| compound | space group | system | experimental value | theory | remark | result |
|---|---|---|---|---|---|---|
| Sb₂PAs | R3m | - | - | PBE | - | atomic volume 28.7 Å3/atom |
| moissanite-6H (SiC) | - | starting from P63mc structure 1 | - | revPBE+D3(BJ) | doubtful: it includes the strain energy of another functional's geometry | ΔE relative to R3m -0.44 meV/atom |
| LiNiAl₂ | Fm-3m | at 4 gigapascals | - | LDA | - | lowest optical phonon frequency at Γ (imaginary shown as negative) 239.7 cm⁻¹ |
| BaMoS₄ | I4₁/a | -3% [001] uniaxial strain, lateral dimensions fixed | - | HSE06@PBE | - | calculated band gap 2.01 eV |
| W2SSe3 | P3m1 | - | - | vdW-DF-C09 | - | orientationally averaged effective hole mass (harmonic average) 0.786 mₑ |
| 8H-ZnS | - | -1.6% biaxial strain parallel to (0001) | - | PET-OMAD-S (machine-learned potential) | - | E_strain 4.910 meV/atom; average in-plane normal stress (+ tensile, − compressive) -2.607 GPa |
| Ti3AlN | Pm-3m | +1.5% uniaxial strain along [110] | - | PBE | - | crystal density 4.346 g cm⁻³; average distance from each atom to its closest neighbor 2.230 Å; d_min(Al–first shell) 2.906 Å; distance from Al to its farthest first-shell neighbor 2.963 Å; strain averaged over the two transverse directions -0.597 % |
| simple cubic Bi | Pm-3m | - | Bi (rhombohedral): Poisson's ratio 0.33 (polycrystal, derived from measured elastic moduli) | PBE+rVV10L | - | elastic stiffness constant C44 4.53 GPa; isotropic Poisson ratio (VRH) 0.348 |
| In2GaAlAs4 | Pm | -1.5% biaxial strain in the (100) plane | - | PBE | - | E_strain 5.017 meV/atom; average in-plane normal stress (+ tensile, − compressive) -1.950 GPa |
| Ge₂SSe | - | sheet, +4.8% equibiaxial in-plane strain | - | WC | - | E_strain 32.73 meV/atom; average in-plane stress σ2D (+ tensile, − compressive) 2.332 N/m |
| CdS | P63/mmc | - | CdS (greenockite, P63mc): formation enthalpy -161.9 kJ/mol (298.15 K) | LDA | - | E_form -0.61 eV atom⁻¹ |
| Se | Pm-3m | +3.6% (001) biaxial strain, out-of-plane dimension fixed | - | MACE-MPA-0 (machine-learned potential) | - | E_strain 27.55 meV/atom; average in-plane normal stress (+ tensile, − compressive) 4.919 GPa |
| rhombohedral BaTiO₃ | - | -1% [0001] uniaxial strain | unstrained BaTiO3 (P4mm): smallest direct gap 3.05 eV (298 K, optical absorption) | LDA | - | calculated minimum direct energy gap 2.891 eV |
| SnSiO₄ | P2 | +2% [010] uniaxial strain | - | r2SCAN | - | CBM effective mass 0.49 mₑ |
| 4H-GeC | - | -1% biaxial strain parallel to (0001) | - | SCAN | - | orientationally averaged effective hole mass (harmonic average) 0.433 mₑ; E_strain 4.549 meV/atom; average in-plane normal stress (+ tensile, − compressive) -5.412 GPa |
| B2 MnNi | - | +2.4% (110) biaxial strain, out-of-plane dimension fixed | unstrained MnNi (L1_0, P4/mmm): band gap 0 eV (a metal, no gap) | PBE+rVV10L | not the ground state | calculated band gap 0.00 eV |
| Si₃C₅ | P-43m | -1.5% biaxial strain parallel to (001) | - | HSE06@PBE | - | calculated band gap 2.13 eV |
| AsSi₂TaO₈ | I-4m2 | - | - | MACE-MPA-0 (machine-learned potential) | - | lowest optical phonon frequency at Γ (imaginary shown as negative) -141.0 cm⁻¹ |
| PtS₂ | P-3m1 | - | - | LDA | - | VRH shear modulus G 63.46 GPa; Young's modulus (Voigt–Reuss–Hill average) 153.4 GPa; elastic stiffness constant C11 265.9 GPa; elastic stiffness constant C12 80.29 GPa; elastic stiffness constant C13 47.58 GPa; elastic stiffness constant C33 73.51 GPa |
| Co3Fe | Pm-3m | on the lattice of Pt3Fe | - | PBE | - | mean density of states in a window of roughly ±0.2 eV centred on EF 1.247 states/eV per atom; mean Fermi velocity ⟨vF⟩ 2.901 10⁵ m/s; spin polarisation in the vicinity of the Fermi level -74.33 %; largest atomic spin magnetic moment 2.940 Bohr magnetons |
| Zr₃SiO₈ | P-4m2 | - | - | PBEsol | - | crystal density 5.609 g cm⁻³; average distance from each atom to its closest neighbor 1.988 Å; unit-cell parameter a 3.476 Å; c-axis length 10.53 Å; mean bond length between the Si site and its 4 nearest neighbours 1.912 Å |
| rutile HfO2 | P42/mnm | +3.6% uniaxial strain along [100] | - | PBEsol | - | E_strain 6.690 meV/atom; σ (uniaxial, tension positive) 5.090 GPa |
| zinc-blende GaP | F-43m | - | shear modulus 56.5 GPa, Young's modulus 139 GPa (polycrystal, 298 K), C11 140.5 GPa (cubic), C12 62.03 GPa (zinc blende, 300 K), C44 70.47 GPa (single crystal, 300 K) | PBE+D3 | - | VRH shear modulus G 49.35 GPa; Young's modulus (Voigt–Reuss–Hill average) 123.4 GPa; elastic stiffness constant C11 127.9 GPa; elastic stiffness constant C12 59.69 GPa; elastic stiffness constant C44 63.25 GPa |
| RbPbI₂Br | P4/mmm | - | - | LDA | - | orientationally averaged effective hole mass (harmonic average) 0.112 mₑ |
| CuAl3 | P4/mmm | - | - | LDA | - | atomic volume 14.2 Å3/atom |
| fcc Ni | - | - | C12 147.3 GPa (fcc), C44 118 GPa (fcc, single crystal), ordered moment 0.62 μB (for Ni, neutron scattering), Poisson's ratio 0.3 (annealed), longitudinal speed of sound 5600 m/s (298 K), transverse speed of sound 3080 m/s (fcc) | PBEsol | - | elastic stiffness constant C12 180.7 GPa; elastic stiffness constant C44 150.6 GPa; largest atomic spin magnetic moment 0.638 Bohr magnetons; isotropic Poisson ratio (VRH) 0.292; isotropic aggregate VP 6.283 km s⁻¹; transverse elastic wave velocity in the polycrystal 3.406 km s⁻¹ |
| Ta2O5 | Pmm2 | +1.6% biaxial strain in the (001) plane | - | SevenNet-l3i5 (machine-learned potential) | doubtful | E_strain 9.041 meV/atom; average in-plane normal stress (+ tensile, − compressive) 6.883 GPa |
| CsPtCoF5 | Imma | - | - | PBE+U | - | net magnetization 0.00 μB per atom |
| Ba₂ZrPbO₆ | Fm-3m | - | - | PBE | - | E_form -2.50 eV atom⁻¹ |
| HfTiCl₈ | P2 | - | - | LDA | doubtful: it includes the strain energy of another functional's geometry | E_form -1.91 eV atom⁻¹ |
| La₂Si₂O₇ | P2₁/m | +0.5% biaxial strain parallel to (001) | - | r2SCAN | without LO-TO splitting | ω_max(Γ) 1020 cm⁻¹ |
| FeAs₂ | Pnnm | - | - | LDA | - | calculated minimum direct energy gap 0.355 eV |